TiWInC (P-6m2, no. 187) by PET-OMAD-S (machine-learned potential) → bulk modulus 158 GPa
In4PAs2Sb (P-42m, no. 111) by DFT-r2SCAN (remark: doubtful: two programs disagree under PBEsol) → lattice thermal conductivity parallel to c (300 K) 18.07 W m⁻¹ K⁻¹
AcHgO6I (P312, no. 149) by MS1 → ΔE_f -1.33 eV per atom
BaMgB2O5 (C2, no. 5), +0.5% equibiaxial strain in (100) by DFT-HSE06 → calculated direct band gap 6.426 eV, strain energy 0.225 meV per atom, average in-plane stress (tensile positive) 0.531 GPa
ZrCrAu8 (P4/m, no. 83) by DFT-r2SCAN → calculated density 16.27 g/cm^3, average nearest-neighbour interatomic distance 2.878 Å, cell length a 6.569 Å, unit-cell parameter c 4.065 Å, mean distance d_avg of the 12 nearest atoms from the Cr site 2.892 Å
Cu2CdGeSe3Te (Cm, no. 8), +1% uniaxial deformation along [010], cell otherwise fixed by DFT-HSE06 → calculated E_gap 0.80 eV
Mo3C2P (R32, no. 155) by DFT (LDA) → volume per atom 11.4 A^3/atom
HfCoGe2 (P4/nmm, no. 129), +4.5% equibiaxial strain in (110) by DFT-r2SCAN → volume per atom 16.7 A^3/atom
RbKAgNbO4 (I-4, no. 82) by DFT-r2SCAN (remark: doubtful: the cell and its end members may not have kept one structure) → ΔH_mix relative to K2AgNbO4 (I-4) and Rb2AgNbO4 (I-4) 18.67 meV per atom
MgLaZn2Cd (I-4m2, no. 119) by DFT-r2SCAN → ρλ figure of merit for c-axis transport 16.61 10⁻¹⁶ Ω m²
RhAg (Pm-3m, no. 221) by DFT-r2SCAN (remark: without LO-TO splitting) → highest phonon wavenumber at q = 0 (without LO–TO splitting) 200 1/cm
Sc3CoAl3Ga2 (P-62m, no. 189) by optB88-vdW → volume per atom 17.1 A^3/atom
Sr2ZnCd3Ga2Si2 (C2, no. 5) by DFT-PBEsol → lowest optical phonon frequency at Γ (imaginary shown as negative) 68.08 1/cm
Cs2PbZn2Se3S (Cm, no. 8) by DFT-PBEsol → electron effective mass 0.46 m_e
LiGaSe2 (I-42d) by GW (G₀W₀@r2SCAN) → calculated E_gap 3.76 eV [experimental value: band gap 3.3 eV (powder, diffuse reflectance)]
AlBP2 (P3m1, no. 156), +2% uniaxial deformation along [11-20], cell otherwise fixed by PBEsol+D3(BJ) → strain energy 3.642 meV per atom, uniaxial stress σ (positive in tension) 3.891 GPa
In3AlAs4 (R3m, no. 160) by r2SCAN+rVV10 (remark: doubtful: it includes the strain energy of another functional's geometry) → ΔE_f -0.40 eV per atom
Ca6SeSTe4 (C2/m) by PET-MAD-S 1.6 (machine-learned potential) → volume per atom 29.7 A^3/atom
Ir2PtCuAl2 (C2, no. 5) by DFT-HSE06 → volume per atom 13.8 A^3/atom
CdZn2Se3 (Imm2, no. 44) by DFT-HSE06 → calculated E_gap 1.98 eV
MoP (P-6m2, no. 187), -1% equibiaxial strain in (11-20) by DFT-r2SCAN → cell length a 3.219 Å, unit-cell parameter c 3.147 Å, calculated density 7.398 g/cm^3, average nearest-neighbour interatomic distance 2.436 Å, d_min(P–first shell) 2.436 Å, maximum distance from P to its first-shell neighbors 2.444 Å [experimental value: unstrained MoP (hP2, P-6m2): a = 3.23 Å; unstrained MoP (hexagonal, P-6m2): density 7.34 g/cm³ (298 K)]
Mg2Cd2BeTe5 (R3m, no. 160) by DFT-PBEsol → electron effective mass 0.12 m_e
Al3PSb2 (P3m1, no. 156) by PET-OMat-S (machine-learned potential) (remark: without LO-TO splitting) → highest phonon wavenumber at q = 0 (without LO–TO splitting) 406 1/cm
CsBiSe2 (R3m) by DFT-r2SCAN → volume per atom 34.3 A^3/atom
PdAuAgIn (I-4m2, no. 119) by PET-OMat-S (machine-learned potential) → elastic stiffness constant C44 36.63 GPa, Poisson's ratio from the Hill-averaged bulk and shear moduli 0.403, polycrystalline longitudinal sound velocity 3.395 km s⁻¹, polycrystalline transverse sound velocity 1.371 km s⁻¹, elastic-constant Debye temperature T_D 176.8 K
LaSc3O6 (R-3, no. 148) by DFT (LDA) → ΔE_f -3.71 eV per atom
ThSiSe (I4/mmm, no. 139), +1.5% [110]/[001] shear strain by WC → electronic DOS in a window of about ±0.2 eV centered on the Fermi energy 0.169 states/eV per atom
Li2CdSnSe4 (I-42m, no. 121) by MACE-MPA-0 (machine-learned potential) → highest Γ-point phonon frequency of the simulation cell 336.8 1/cm
YNiSi (P63/mmc) by DFT-r2SCAN → bulk modulus 113 GPa
SnSi5 (P3m1, no. 156), -1.5% equibiaxial strain in (0001) by mBEEF → strain energy 7.028 meV per atom, average in-plane stress (tensile positive) -3.158 GPa
In2SMoO8 (Cmmm, no. 65) by DFT-HSE06 → volume per atom 10.8 A^3/atom
GdSbO4 (P2/c, no. 13) by CHGNet 0.3.0 (machine-learned potential) → bulk modulus 127 GPa